HfCo2Al5 (space group I4/mmm)
functional: GGA-PBEsol
length of lattice vector a: 3.940 Å
c: 14.51 Å
D<sub>calc</sub>: 6.359 g/cm³
mean NN distance: 2.475 Å

WOs2Ni (space group P4/mmm)
functional: PBEsol+SOC
density of electronic states g(E) within roughly 0.2 eV on either side of the Fermi level: 0.482 states/eV per atom

LaZr<sub>2</sub>Pb (space group Cmcm, #63)
functional: HSE
density of electronic states g(E) within roughly 0.2 eV on either side of the Fermi level: 0.600 states/eV per atom

LiReO<sub>4</sub> (space group I4<sub>1</sub>cd, #110)
functional: MACE-MPA-0+D3(BJ) (machine-learned potential)
V/N: 15.0 Å^3/atom
observed: LiReO4 (P-1): volume 14.47 Å³/atom (diffraction)